Calculated properties

Task: estimate the r²SCAN result for Th2Mn6NiPtP24 [R-3, #148].
Answer: atomic volume 15 A^3/atom

Q: What does r2SCAN+rVV10 give for CuAsS [Imm2, #44]?
A: The atomic volume is 19 A^3/atom.
In the lab, CuAsS (Pnma) shows a volume of 19.37 Å³/atom (diffraction).

Task: estimate the r²SCAN result for AgGaTeS [Cc, #9].
Answer: atomic volume 26 A^3/atom

Q: What does r2SCAN+rVV10 give for CsLiAlF5 [Imma]?
A: The atomic volume is 14 A^3/atom.

Q: What does r²SCAN give for TaReMnB2 [P4/mbm, #127]?
A: The atomic volume is 11 A^3/atom.

Task: estimate the r2SCAN+U result for CaV2O6 [P312, #149].
Answer: atomic volume 17 A^3/atom

Q: What does r²SCAN give for NdZn2Si2 [I4/mmm, #139]?
A: The atomic volume is 18 A^3/atom.

Q: What does HSE06 give for Ti4WO11 [C2/m, #12]?
A: The atomic volume is 13 A^3/atom.

Q: What does r²SCAN give for Fe6Al8Si3Te8 [P2/c, #13]?
A: The atomic volume is 22 A^3/atom.

Q: What does r2SCAN+U give for CrSbSiO6 [P-31c, #163]?
A: The atomic volume is 9 A^3/atom.

Task: estimate the r2SCAN+rVV10 result for K3Cu3SeS2 [Cmcm, #63].
Answer: atomic volume 22 A^3/atom

Task: estimate the r²SCAN result for KAgMo6S6 [P-6].
Answer: atomic volume 21 A^3/atom

Task: estimate the r2SCAN+rVV10 result for K3V5O14 [P-1, #2].
Answer: atomic volume 16 A^3/atom
In experiments on K3V5O14 (P31m), the volume is 14.72 Å³/atom (100 K, diffraction).

Task: estimate the r²SCAN result for Ca2Al3C4 [C2/m].
Answer: atomic volume 13 A^3/atom

Q: What does r2SCAN+rVV10 give for MgAlSbTe [Pmn21]?
A: The atomic volume is 31 A^3/atom.

Task: estimate the r²SCAN result for Be3Sn2P4Se [F222, #22].
Answer: atomic volume 19 A^3/atom